C5H6ClCrNO3 (Cc): theory against experiment

Volume
- calculated, r2SCAN+rVV10: 11.39 Å³/atom
- lab: 11.87 Å³/atom (120 K, diffraction)